DFT results

At the DFT (PBEsol) level, ordered GaP₀.₁₂₅As₀.₅Sb₀.₃₇₅ [No. 160] shows a formation energy of -0.21 eV atom⁻¹.
According to SCAN+rVV10, Ir₄HgAl₃ [No. 123] has a density of states within about 0.2 eV of the Fermi energy of 0.204 states/eV per atom.
At the PET-OMat-S (machine-learned potential) level, RuZrVN₂ [No. 160] shows a volume per atom of 11.8 A^3/atom.
At the WC level, ordered Hf₀.₅Zr₀.₅GeO₄ [No. 111] shows a formation energy of -2.39 eV atom⁻¹.
According to r2SCAN meta-GGA, Sc₂FeAlC [No. 123] has a density of states within about 0.2 eV of the Fermi energy of 0.501 states/eV per atom.
At the DFT-LDA level, NpSn₃ [No. 123] shows a density of states within about 0.4 eV of the Fermi energy of 1.753 states/eV per atom and a largest atomic spin magnetic moment of 3.527 Bohr magnetons. Experimentally, NpSn3 (AuCu3 type, Pm-3m) has an ordered moment of 0.29 μB (for Np, from Mössbauer effect, not neutrons).
At the MACE-MPA-0 (machine-learned potential) level, Ag₃PTe₄ [No. 215] shows a K_0 of 33 GPa.
According to SOGGA, Pt₄CoRuCu₈ [No. 10] has a net spin moment of 0.13 μB/atom.
At the EAM (force field) level, hcp Al [No. 194] (+1.6% strain applied along the [0001] axis) shows a volume per atom of 17.1 A^3/atom. In the lab, unstrained Al (Fm-3m) shows a volume of 16.41 Å³/atom (diffraction).
At the rVV10 level, C₈H₈N₄O₂ [No. 14] (at a pressure of 2 GPa) shows a volume per atom of 8.1 A^3/atom. Experiment gives C8H8N4O2 (P21/c) at ambient pressure a volume of 8.95 Å³/atom (100 K, diffraction).
According to MS2, ordered Hf₀.₅Ti₀.₅Si₂C₃ [No. 8] has a theoretical smallest valence-to-conduction band gap at the same k-point of 0.900 eV.
According to r2SCAN meta-GGA, γ′-Ni₃Al (-0.8% strain applied along the [111] axis) has a net spin moment of 0.22 μB/atom. When unstrained Ni3Al (Pm-3m) is measured, the net moment is 0.0563 μB/atom (at a low temperature).